Computed values

Task: estimate the HSE03 result for Si₃CSn₂ (space group Imm2, no. 44).
Answer: cell volume per atom 20.6 Å³/atom

Q: What does optB88-vdW give for Ca₃ZnAl₃In₂ (space group P6̄2m, no. 189)?
A: The density of states N(E) averaged over approximately EF ± 0.2 eV is 0.411 states/eV per atom.

Q: What does DFT (PBEsol) give for Ta₂Mo₃ (space group I4/mmm, no. 139)?
A: The bulk resistivity at room temperature is 5.2 μΩ-cm.
In experiments on Mo0.6Ta0.4 (alloy, Im-3m), the resistivity is 21.2 μΩ cm (273 K, dc four-probe).

Q: What does DFT (PBEsol) give for CaInGeH (space group P3m1, no. 156)?
A: The lowest zone-centre optic mode frequency (negative when imaginary) is 123.2 cm-1.

Q: What does DFT (PBEsol) give for ScCo₂Ag (space group P4/mmm, no. 123)?
A: The lattice parameter a is 3.871 Å, the unit-cell parameter c is 3.675 Å, the ρ is 8.165 g cm⁻³ and the average nearest-neighbor distance ⟨dNN⟩ is 2.669 Å.

Q: What does DFT (PBEsol) give for GeC (space group P4₂/mnm, no. 136)?
A: The cell volume per atom is 12.6 Å³/atom.

Q: What does DFT (PBEsol) give for Sc₂ZnGeN₄ (space group I4̄, no. 82) (remark: without LO-TO splitting)?
A: The highest-frequency Γ mode without LO–TO splitting is 685 cm-1.

Task: estimate the WC result for Sc₂SbAsSe₆ (space group Pm, no. 6).
Answer: average electron effective mass 0.79 m₀

Q: What does vdW-DF2 give for Al₄NP₂As (space group Pmm2, no. 25)?
A: The E_f is -0.87 eV atom⁻¹.

Q: What does PET-OMat-S (machine-learned potential) give for Y4In3GaSe2 (space group Pm) (+2.4% uniaxial strain along [010], other dimensions held) (remark: without LO-TO splitting)?
A: The highest-frequency Γ mode without LO–TO splitting is 208 cm-1.

Q: What does hybrid DFT (HSE06) give for NbCoNiAl (space group F4̄3m, no. 216) (+2% uniaxial strain along [111], other dimensions held)?
A: The density of states N(E) averaged over approximately EF ± 0.2 eV is 0.398 states/eV per atom, the spin polarization near the Fermi level is -5.47 % and the largest local magnetic moment (spin contribution) is 1.826 μB.

Task: estimate the DFT (PBEsol) result for MgZn₂O₃ (space group I4̄m2, no. 119).
Answer: cell volume per atom 11.8 Å³/atom

Task: estimate the hybrid DFT (HSE06) result for CrAlCl₆ (space group R3̄, no. 148).
Answer: E_f -1.39 eV atom⁻¹

Task: estimate the rigid-ion Morse (force field) result for SrTiO₃ (space group R3̄c, no. 167) (remark: doubtful).
Answer: cell volume per atom 12.1 Å³/atom
Experiment gives SrTiO3 (Pm-3m) a volume of 11.91 Å³/atom (diffraction).

Task: estimate the hybrid DFT (HSE06) result for ordered In₀.₅Ga₀.₅Sb (space group P4̄m2, no. 115) (+3.6% shear strain between [110] and [001]).
Answer: calculated min. direct gap 0.272 eV
Measurements on unstrained In0.5Ga0.5Sb (alloy, F-43m) find a band gap of 0.34 eV.

Task: estimate the DFT (PBEsol) result for HfTiNbGe (space group P4mm, no. 99) (on the lattice of HfTiNbSn).
Answer: density of states N(E) averaged over approximately EF ± 0.2 eV 0.814 states/eV per atom and mean Fermi velocity ⟨vF⟩ 3.120 10⁵ m/s